Computed values

When a neutral Te-on-Bi antisite in BiSbSe2Te in R3m (35-atom cell) is calculated with revTPSS, the computed maximum bandgap in the neighbourhood of the Fermi energy is 0.564 eV and the computed energy gap between occupied and unoccupied states is 0.000 eV. In experiments on undoped BiSbSe2Te (alloy, R-3m), the band gap is 0.26 eV (5 K, onset of infrared transmittance).
When ordered Cs0.5K0.5 in Pm-3m is calculated with LDA (remark: doubtful: it includes the strain energy of another functional's geometry), the enthalpy of mixing ΔH_mix with respect to pure Im-3m cesium and Im-3m potassium is 2.859 meV/atom.
We ran revPBE on rutile TiO2(100) surface (11.5 Å film) and found that its computed electronic band gap is 2.03 eV. Experimentally, bulk TiO2 (rutile, P42/mnm) has a band gap of 3.0 eV.
We ran SCAN on an isolated sheet of MoSSe in P3m1 (4 layers) (remark: doubtful) and found that its conduction band minimum below the vacuum level is 6.01 eV.
When a neutral niobium vacancy in HfNbC2 in R-3m (28-atom cell, from the pure elements) is calculated with r2SCAN, the E_f is 6.36 eV.
We ran r2SCAN+rVV10 on Sn2GeSe6 in P-31m and found that its atomic volume is 25.3 Å3/atom.
When B27 TiSi(100) surface (12.8 Å film) is calculated with PBEsol, the mean density of states in a window of roughly ±0.2 eV centred on EF is 0.519 states/eV per atom.
We ran r2SCAN on H substituting for O in RbSO2F in P21/m (25% H) (remark: doubtful) and found that its computed maximum bandgap in the neighbourhood of the Fermi energy is 1.620 eV.
When CaNiZnP2(100) surface in I-4m2 (5.8 Å film) is calculated with PBE+rVV10L, the mean density of states in a window of roughly ±0.2 eV centred on EF is 0.452 states/eV per atom.
We ran PBE on a neutral lutetium vacancy in LuSi2 in P6/mmm (36-atom cell) and found that its mean density of states in a window of roughly ±0.4 eV centred on EF is 0.467 states/eV per atom.
We ran PET-OMat-S (machine-learned potential) on neutral interstitial lithium in löllingite (FeAs2) (24-atom cell, As-rich) and found that its E_f is 1.03 eV.
We ran PBEsol on AuCd(11-20) surface in R-3m (10.5 Å film) and found that its surface energy per unit area is 0.90 J m-2.
We ran PBE on an oxygen-for-nitrogen substitution (site 1 of 3) in Ti4AlN5 in R-3m (20% O) and found that its lattice parameter a is 2.981 angstrom, its cell length c is 36.98 angstrom, its average of the 6 shortest interatomic distances from the doping site is 2.217 angstrom and its per-atom volume change ΔV/V0 is 0.955 %.
We ran PBEsol on a neutral ruthenium vacancy in MgRuSn4 in I4/mcm (24-atom cell, from the pure elements) (remark: doubtful: it includes the strain energy of another functional's geometry) and found that its E_f is 2.06 eV.
When ordered AlAs0.5Sb0.5(11-20) surface in R3m (8.5 Å film) is calculated with HSE06, the computed minimum direct band gap is 1.960 eV.
When a magnesium-for-lithium substitution in Li3Ag in P6_3/mmc (1 in 18) is calculated with PBEsol, the mean density of states in a window of roughly ±0.4 eV centred on EF is 0.338 states/eV per atom.